HfZr2PdNi3Sb4 (Pm), on the lattice of HfZr2PdNi3As4
functional: DFT (LDA)
electronic density of states near the Fermi level (within about 0.4 eV): 0.413 states/eV per atom

CoTa (Pmma)
functional: v2-sregTM
electronic density of states near the Fermi level (within about 0.4 eV): 1.054 states/eV per atom

Ge<sub>2</sub>HfRu<sub>4</sub>Si<sub>2</sub>Zr<sub>2</sub> (Immm), on the lattice of HfZr2Ni4Ge2Si2
functional: DFT-r2SCAN
electronic density of states near the Fermi level (within about 0.4 eV): 0.505 states/eV per atom
G<sub>H</sub>: 75.44 GPa
VRH Young's modulus: 208.2 GPa
Voigt-Reuss-Hill Poisson ratio ν<sub>VRH</sub>: 0.380
polycrystalline longitudinal sound velocity: 6.204 km s⁻¹
S-wave velocity of the polycrystalline material: 2.732 km s⁻¹

PdSb<sub>2</sub>Y (P4/nmm)
functional: DFT-PBEsol
electronic density of states near the Fermi level (within about 0.4 eV): 0.546 states/eV per atom
G<sub>H</sub>: 31.43 GPa
VRH Young's modulus: 83.01 GPa
elastic modulus C<sub>11</sub>: 112.1 GPa
elastic modulus C<sub>12</sub>: 52.26 GPa
elastic modulus C<sub>13</sub>: 63.56 GPa

C<sub>4</sub>HfNbTaTi (P-1), -2.4% biaxial strain in the (100) plane, other dimensions held
functional: BEEF-vdW
electronic density of states near the Fermi level (within about 0.4 eV): 0.283 states/eV per atom

TiCrIrZn (F-43m), spins parallel
functional: AM05
electronic density of states near the Fermi level (within about 0.4 eV): 0.427 states/eV per atom
degree of spin polarisation around E<sub>F</sub>: -58.57 %
largest local spin magnetic moment μ<sub>spin</sub>: 2.664 μ_B

C<sub>3</sub>GeSi<sub>10</sub> (R3m)
functional: r2SCAN+rVV10
electronic density of states near the Fermi level (within about 0.4 eV): 0.117 states/eV per atom

As<sub>5</sub>La<sub>6</sub>P (C2/m), +1.5% shear strain between [001] and [010]
functional: DFT-PBEsol
electronic density of states near the Fermi level (within about 0.4 eV): 0.179 states/eV per atom
ΔE vs. the undeformed cell: 0.881 meV/atom
σ<sub>shear</sub>: 0.663 GPa

Sc8SnGe3N2 (Amm2)
functional: DFT-PBEsol
electronic density of states near the Fermi level (within about 0.4 eV): 0.642 states/eV per atom

GeNi<sub>3</sub>S<sub>2</sub> (P6<sub>3</sub>/mmc)
functional: rev-vdW-DF2
electronic density of states near the Fermi level (within about 0.4 eV): 0.832 states/eV per atom

C<sub>5</sub>Si<sub>6</sub>Sn (P3m1), at 1.5 GPa
functional: HSEsol
electronic density of states near the Fermi level (within about 0.4 eV): 0.179 states/eV per atom

U2RuGa8 (#123), +2.4% uniaxial strain parallel to [001]
functional: DFT-HSE06
remark: not the ground state
electronic density of states near the Fermi level (within about 0.4 eV): 0.317 states/eV per atom
degree of spin polarisation around E<sub>F</sub>: -3.15 %
largest local spin magnetic moment μ<sub>spin</sub>: 2.372 μ_B

TaTi3Al8 (Cm)
functional: DFT-r2SCAN
electronic density of states near the Fermi level (within about 0.4 eV): 0.397 states/eV per atom

N<sub>2</sub>SSr<sub>2</sub> (C2/c)
functional: BEEF-vdW
electronic density of states near the Fermi level (within about 0.4 eV): 0.609 states/eV per atom

V2PdAuS4 (P-31m)
functional: DFT-PBEsol
electronic density of states near the Fermi level (within about 0.4 eV): 0.441 states/eV per atom
energy difference ΔE with respect to the P-3m1 ordered configuration: 2.170 meV/atom

CrN (I4/mmm)
functional: DFT-PBEsol
electronic density of states near the Fermi level (within about 0.4 eV): 0.797 states/eV per atom
largest local spin magnetic moment μ<sub>spin</sub>: 2.132 μ_B
lab value: CrN (orthorhombic antiferromagnetic, Pnma): ordered moment = 2.36 μB (for Cr, neutron diffraction)

Hf2TaCo9 (R-3m), +2.25% biaxial strain in the (0001) plane
functional: DFT-PBEsol
electronic density of states near the Fermi level (within about 0.4 eV): 1.495 states/eV per atom
ΔE vs. the undeformed cell: 17.13 meV/atom
avg. in-plane stress (+ = tension): 9.622 GPa

BaBi4O6Br2 (I4/mmm)
functional: r2SCAN+D3(BJ)
electronic density of states near the Fermi level (within about 0.4 eV): 0.155 states/eV per atom
G<sub>H</sub>: 28.02 GPa
VRH Young's modulus: 69.49 GPa
elastic modulus C<sub>11</sub>: 115.8 GPa
elastic modulus C<sub>12</sub>: 69.31 GPa
elastic modulus C<sub>13</sub>: 22.24 GPa

simple hexagonal silicon, started as P6/mmm
functional: OFR2
electronic density of states near the Fermi level (within about 0.4 eV): 0.371 states/eV per atom

CoFePd<sub>4</sub>Si<sub>10</sub> (C2/m)
functional: DFT-HSE06
electronic density of states near the Fermi level (within about 0.4 eV): 0.292 states/eV per atom
degree of spin polarisation around E<sub>F</sub>: 17.48 %
largest local spin magnetic moment μ<sub>spin</sub>: 2.289 μ_B

Co<sub>3</sub>Sn<sub>4</sub> (C2/m), spins ferromagnetic
functional: DFT-r2SCAN
electronic density of states near the Fermi level (within about 0.4 eV): 0.741 states/eV per atom
degree of spin polarisation around E<sub>F</sub>: -39.39 %
largest local spin magnetic moment μ<sub>spin</sub>: 1.025 μ_B

NiV<sub>5</sub> (P6<sub>3</sub>/mmc), +3.6% shear strain between [1-100] and [0001]
functional: AM05
electronic density of states near the Fermi level (within about 0.4 eV): 1.196 states/eV per atom

Al<sub>6</sub>S<sub>2</sub>Se<sub>3</sub> (R-3m), on the lattice of In6Se3S2
functional: BEEF-vdW
electronic density of states near the Fermi level (within about 0.4 eV): 0.186 states/eV per atom

Fe6In2SnSb (P-6m2), spins alternating (11-20) planes
functional: DFT-r2SCAN
electronic density of states near the Fermi level (within about 0.4 eV): 0.767 states/eV per atom
largest local spin magnetic moment μ<sub>spin</sub>: 2.936 μ_B
E − E<sub>FM</sub> (reference started ferromagnetic): 84.46 meV per Fe atom